Computed values

DFT-HSE06 run on hexagonal ZnS (space group P6_3mc), at 2.5 gigapascals finished: mean atomic volume = 19 Å^3/atom; vs lab value: ZnS (10-layer polytype, P63mc) at ambient pressure: volume = 19.76 Å³/atom (diffraction)